Calculated properties

With PET-OMat-S (machine-learned potential), we obtain for LiMoOsAl [F4̄3m, no. 216] (ε_biax = -2.4% in the (001) plane) an atomic volume of 13.7 Å3/atom. Experimentally, CuTe (Pmmn) has a volume of 22.45 Å³/atom (diffraction). With DFT-HSE06, we obtain for cupric telluride [P4₂/mnm, no. 136] an atomic volume of 25.3 Å3/atom. With MACE-MPA-0 (machine-learned potential), we obtain for Cr₂MoVN₄ [P3m1, no. 156] (ε_biax = +1.6% in the (0001) plane) an atomic volume of 9.1 Å3/atom. With DFT-HSE06, we obtain for CsAgHgSe₂ [I4̄m2, no. 119] an atomic volume of 29.8 Å3/atom. With DFT-HSE06, we obtain for Mg₃Hg₃Zn₂O₈ [P4mm, no. 99] an atomic volume of 11.8 Å3/atom. With MACE-MPA-0+D3(BJ) (machine-learned potential), we obtain for Al2Cl2I3Br [P1] an atomic volume of 30.3 Å3/atom. Calculations on Hf₂ZrSeTe₅ [P3m1, no. 156] (external pressure of 2 GPa) with SCAN+rVV10 yield an atomic volume of 27.8 Å3/atom. Calculations on cubic antiperovskite Ni₃InC with SevenNet-l3i5 (machine-learned potential) yield an atomic volume of 11.6 Å3/atom. With DFT-PBEsol, we obtain for Ga₃SbTe₂ [P3̄m1, no. 164] an atomic volume of 23.9 Å3/atom. With MACE-MPA-0 (machine-learned potential), we obtain for Rb₂TlNO₄ [Imm2, no. 44] an atomic volume of 19.3 Å3/atom. In experiments on unstrained Ca3AuN (Pm-3m), the volume is 22.42 Å³/atom (diffraction). Calculations on Ca₃AuN [Pm3̄m, no. 221] (ε_[001] = +1.2%, uniaxial) with MS-PBEl yield an atomic volume of 23.3 Å3/atom. With MACE-MPA-0 (machine-learned potential), we obtain for K₂Ag₂SeTe [P6̄m2, no. 187] an atomic volume of 31.1 Å3/atom.